When PbS (Fm-3m) is measured, the shear modulus is 31.9 GPa (galena, 298 K, Voigt-Reuss-Hill average), the Young's modulus is 70.2 GPa (300 K, ultrasonic pulse-echo), the C11 is 127 GPa (rock salt, 300 K), the C12 is 28.9 GPa (galena, 298 K), the C44 is 23 GPa (300 K) and the Poisson's ratio is 0.27 (polycrystal, PECS sintered).
Q: What does SevenNet-0 (machine-learned potential) give for B1 lead sulfide?
A: The Hill shear modulus is 22.78 GPa, the E_Hill is 59.26 GPa, the elastic stiffness coefficient c11 is 110.3 GPa, the elastic stiffness coefficient c12 is 19.13 GPa, the elastic stiffness coefficient c44 is 13.76 GPa and the Poisson's ratio (Voigt–Reuss–Hill average) is 0.300.

Task: estimate the GGA-PBEsol result for the (101) facet of theta-Al2Cu (9.4 Å film).
Answer: avg. NN distance rNN 2.493 Å, separation of the film's two opposite outermost atomic planes 8.123 Å and shortest interatomic distance 2.426 Å